First-principles data

Cd$_{2}$ZnTe$_{3}$ (space group P3m1) by bond-order (force field) → average volume per atom 31.8 Å^3/atom
SbFeO2F2 (space group C2/c), -1% biaxial strain in the (100) plane by DFT-r2SCAN → average volume per atom 12.9 Å^3/atom; vs experiment: unstrained SbFeO2F2 (C2/c): volume 13.15 Å³/atom (293 K, diffraction)
Zr$_{2}$TiPtSi$_{4}$ (space group Pm), ε$_{biax}$ = -1% in the (100) plane by DFT-PBE → average volume per atom 16.1 Å^3/atom
Janus SnSSe by MACE-MPA-0+D3(BJ) (machine-learned potential) → average volume per atom 24.0 Å^3/atom
NbCoCu (space group Imma) by DFT-PBEsol → average volume per atom 12.7 Å^3/atom
Co$_{4}$HfTaGe$_{4}$ (space group Cmmm) by DFT-PBEsol → average volume per atom 13.7 Å^3/atom
NbWS$_{2}$Se$_{2}$ (space group P$\bar{6}$m2), ε_[11$\bar{2}$0] = +3%, uniaxial by PBE+D3(BJ) → average volume per atom 19.5 Å^3/atom
Hf3VO8 (space group Amm2) by PET-OMat-S (machine-learned potential) → average volume per atom 10.9 Å^3/atom
PtPdSi$_{2}$ (space group Pmc2$_{1}$), ε$_{biax}$ = +1.2% in the (010) plane by DFT-PBE → average volume per atom 15.4 Å^3/atom
GaN (space group P6$_{3}$/mmc) by LAK → average volume per atom 9.8 Å^3/atom; vs experiment: GaN (P63mc): volume 11.52 Å³/atom (diffraction)
MgSnO$_{2}$ (space group P4mm) by vdW-DF-cx → average volume per atom 17.5 Å^3/atom
WMo2ReS8 (space group P-6m2) by PBE+D3(BJ) → average volume per atom 17.2 Å^3/atom
Li6CdIn5 (space group P3m1), -1.6% biaxial strain in the (0001) plane by MACE-MPA-0 (machine-learned potential) → average volume per atom 19.3 Å^3/atom
PdPt$_{3}$Ge$_{2}$Si$_{2}$ (space group Pm), ε$_{biax}$ = -1.2% in the (001) plane by DFT-PBE → average volume per atom 15.9 Å^3/atom
GeSbSe (space group Pnna) by PET-OMAD-S+D3(BJ) (machine-learned potential) → average volume per atom 26.6 Å^3/atom
η-AuSn$_{4}$ (space group Ccce) by DFT-r2SCAN → average volume per atom 25.3 Å^3/atom; vs experiment: AuSn4 (Aea2): volume 24.84 Å³/atom (diffraction)